DFT results

Y$_{2}$Cu$_{4}$SnGe$_{3}$ [C222], Zn-on-Cu substitution (site 3 of 3), 1 out of 12 by PBEsol -> lattice constant a 5.802 Å, lattice constant b 5.801 Å, lattice constant c 10.35 Å, mean distance from the doped site to its 5 nearest neighbours 2.586 Å, change in volume per atom 0.950 %
FeB [Cmcm], Li-on-Fe substitution, 1 out of 12 by r2SCAN -> lattice constant a 2.905 Å, lattice constant b 7.584 Å, lattice constant c 2.916 Å, mean distance from the doped site to its 7 nearest neighbours 2.192 Å, change in volume per atom -0.389 %
AgBi$_{2}$S$_{3}$Cl [P2$_{1}$/m] by PBEsol -> lattice constant a 7.643 Å, lattice constant b 3.968 Å, lattice constant c 10.69 Å, density 6.918 g/cm³, mean distance to the nearest neighbour 2.689 Å, β of the conventional cell 103.2 ° [observed: a = 7.765, b = 3.999, c = 10.829 Å (X-ray diffraction, on the paper's own axes)]
MoMnGaC [P-3m1] by r2SCAN -> lattice constant a 2.973 Å, lattice constant c 12.81 Å, density 7.879 g/cm³, mean distance to the nearest neighbour 2.206 Å, shortest distance between two atoms 1.996 Å